DFT results

Hg4Mg3Zn3S4Te6 (Pm) by SevenNet-l3i5+D3(BJ) (machine-learned potential) → heat of formation -0.5 eV/atom
Ta₂Si (ditantalum silicide) (#140) by PBEsol → average volume per atom 16 Å³/atom
Al₃Ga₅N₃Sb₅ (#156) by PBE → mean density of states in a window of roughly ±0.4 eV centred on E_F 0.205 states/eV per atom
Zn3Al2S6 (R3) by mBJ → calculated maximum bandgap in the neighbourhood of the Fermi energy 3.900 eV, calculated occupied-unoccupied gap 3.900 eV
rock-salt hafnium mononitride, (001) face, film 9.0 angstroms in thickness by PBEsol → mean NN distance 2.172 Å, vertical distance between the film's topmost and bottommost nuclei 6.819 Å, smallest interatomic separation 2.097 Å
Al₂Ga₃P₂As₃ (#44) by PBEsol (remark: doubtful: it includes the strain energy of another functional's geometry) → heat of formation -0.4 eV/atom
monoclinic indium monoselenide, sheet, 4 monolayers by HSE06@PBE → calculated smallest direct gap 2.038 eV [measured: bulk InSe (rhombohedral, R3m): smallest direct gap = 1.35 eV]
ordered Sb₂Se₁.₅Te₁.₅ (#6), sheet, 1L nanosheet by HSE06 → calculated electronic band gap 1.1 eV [measured: bulk Sb2Se1.5Te1.5 (alloy): optical gap = 0.09 eV (optical properties)]
Zr₂TiHfO₈ (#21) by r2SCAN (remark: doubtful: it includes the strain energy of another functional's geometry) → heat of formation -3.7 eV/atom
CaLaAlO4 (I4mm), (100) surface, 3.7 Å film by PBEsol → surface energy γ 1.1 J m-2
bcc iron, (001) face, film 4.2 angstroms in thickness by PBE → surface energy γ 2.5 J m-2 [measured: Fe (Im-3m): mean surface energy = 2.475 J/m² (extrapolated to 0 K, from the liquid's surface tension)]
CoMnTi₂ (#123) by PBEsol → a 2.933 Å, c 5.838 Å, theoretical density 6.928 g/cm3, mean NN distance 2.527 Å, smallest interatomic separation 2.517 Å
ordered Ta₀.₅Nb₀.₅Ga₃ (#123), zinc replacing gallium (next to 8 Ga and 4 Ta), site fraction 1/24 by PBEsol → ΔE_sub -0.1 eV
Ti₂ZrHf₂S₁₀ (#5), sheet, 2 monolayers by rev-vdW-DF2 → EA 5.8 eV
LaYO₃ (lanthanum yttrium oxide) (#156), (112̄0) face, film 5.7 angstroms in thickness by PBEsol → EA 1.3 eV
3C-elemental silver, (111) face, film 4.8 angstroms in thickness by EAM (force field) → surface energy γ 0.9 J m-2 [measured: Ag (Fm-3m): mean surface energy = 1.14 J/m² (crystal-vapour)]